Calculated properties

formula	symmetry	case	observed	method	remark	result
NbPCl	P-6m2	-	-	vdW-DF-C09	-	electronic DOS in a window of about ±0.2 eV centered on the Fermi energy 0.480 states/eV per atom
ScTiFeCo3	P63/mmc	-	-	GGA-PBE	-	ΔE_f -0.31 eV per atom
HfSn3O8	Cmmm	at 3 GPa	-	r²SCAN	-	largest Hf–ligand distance in the first coordination shell 2.192 Å; volume strain ε_V -1.220 %
PtIn2	Fm-3m	-2% biaxial strain in the (001) plane	unstrained PtIn2 (damiaoite, Fm-3m): density 10.94 g/cm³	GGA-PBEsol	-	calculated density 11.06 g/cm^3; mean nearest-neighbour distance 2.748 Å; distance from platinum to the closest atom in its first coordination shell 2.748 Å; largest Pt–ligand distance in the first coordination shell 2.748 Å; ε_⊥ (normal to the (001) plane) 2.605 %
KHgCl3	Pm-3m	at 0.5 GPa	-	r²SCAN	-	a-axis length 5.251 Å; calculated density 3.969 g/cm^3; mean nearest-neighbour distance 2.843 Å; distance from chlorine to the closest atom in its first coordination shell 2.625 Å; largest Cl–ligand distance in the first coordination shell 2.625 Å; volume strain ε_V -1.389 %
Au4In7Sb	Amm2	+1.5% uniaxial strain along [010]	-	PET-OMAD-S (machine-learned potential)	-	volume per atom 23.6 Å^3/atom
ordered Ge1.5Sn1.5N4	P-6	-	-	SevenNet-0 (machine-learned potential)	-	arithmetic mean of the Voigt and Reuss shear moduli 46.78 GPa; VRH-averaged elastic modulus E 124.1 GPa; C11 177.1 GPa; C12 101.6 GPa; C13 66.76 GPa; C33 251.4 GPa
normal spinel MgIn2O4	-	-	-	GGA-PBEsol	-	volume per atom 12.8 Å^3/atom
CdSe	Fm-3m	+3.6% uniaxial strain along [111]	-	SCAN	-	ΔE vs. the undeformed cell 7.653 meV atom⁻¹; uniaxial stress (tension positive) 3.107 GPa
Tl6TaNbO8	Amm2	-	-	GGA-PBE	-	electron band mass 0.60 m_0
CdHgZnTe3	Imm2	-	-	GGA-PBE	-	hole eff. mass (directional harmonic avg.) 0.092 m_0
ZrN	P63/mmc	-	ZrN (Fm-3m): volume 11.99 Å³/atom (diffraction)	PET-OMat-S (machine-learned potential)	-	volume per atom 14.2 Å^3/atom
HfS2	-	2D slab	-	rVV10	-	VBM depth below vacuum 6.57 eV
MgHfSi2O7	C2	-	-	HSE06@PBE	-	theoretical smallest direct gap 6.691 eV
CoCu	P-6m2	-	-	GGA-PBE	doubtful: it includes the strain energy of another functional's geometry	ΔE_f 0.16 eV per atom
LaCo3B4O12	R32	+3% biaxial strain in the (0001) plane	-	LDA+U	-	electron band mass 2.22 m_0
Li2MnF6	P-3m1	-	-	GGA-PBEsol	-	largest atomic spin magnetic moment 2.721 μ_B
Na2Mn3Te3O16	C2	-	-	r²SCAN	-	largest atomic spin magnetic moment 3.640 μ_B
ScCu3Ga2O6	C2/m	-	-	GGA-PBEsol	-	min. optical phonon freq. at Γ (imag. as negative) 62.32 1/cm
Cd4Se2STe	Pmm2	-1.5% uniaxial strain along [100]	-	r²SCAN	-	a-axis length 4.307 Å; lattice constant b 8.756 Å; unit cell dimension c 6.213 Å; calculated density 5.438 g/cm^3; mean nearest-neighbour distance 2.626 Å; distance from selenium to the closest atom in its first coordination shell 2.656 Å
W3Ge2Si4	Cm	+0.75% biaxial strain in the (100) plane	-	r²SCAN	-	largest W–ligand distance in the first coordination shell 2.725 Å; ε_⊥ (normal to the (100) plane) -0.249 %
Cr4AlPbC2	P-6m2	-	-	LAK	-	theoretical energy band gap 0.00 eV
ordered Al0.5In0.5N	P4/nmm	-	-	PET-OMAD-S (machine-learned potential)	-	ΔE_f -0.44 eV per atom
Ba2TiSnO6	Pmm2	-1.6% uniaxial strain along [001]	-	PET-OMAD-S (machine-learned potential)	-	ΔE vs. the undeformed cell 1.881 meV atom⁻¹; uniaxial stress (tension positive) -2.865 GPa
LiScBi2O7	C2	-	-	GGA-PBE	-	volume per atom 14.0 Å^3/atom
NbCo2Ti	P4/mmm	-	-	GGA-PBE	-	min. optical phonon freq. at Γ (imag. as negative) 130.8 1/cm
Na6MnO4	P63mc	-	-	PET-OMat-S (machine-learned potential)	-	arithmetic mean of the Voigt and Reuss shear moduli 20.47 GPa; VRH-averaged elastic modulus E 53.94 GPa; C11 77.12 GPa; C12 40.73 GPa; C13 32.89 GPa; C33 77.24 GPa
GaAl2PAs2	P3m1	-	-	HSE06@PBE	-	theoretical smallest direct gap 2.036 eV
Li2AgAl	F-43m	on the lattice of Li2AgSn	-	GGA-PBEsol	-	mean nearest-neighbour distance 2.810 Å; average Al-site bond length (8 nearest neighbors) 2.810 Å
BaCuO2	Pmma	-	-	GGA-PBEsol	doubtful	ΔE_f -1.66 eV per atom
anatase (TiO2)	-	-	-	GGA-PBEsol	-	min. optical phonon freq. at Γ (imag. as negative) 140.5 1/cm
Pt2SiO4	Fd-3m	-	-	PET-OMat-S (machine-learned potential)	-	volume per atom 11.9 Å^3/atom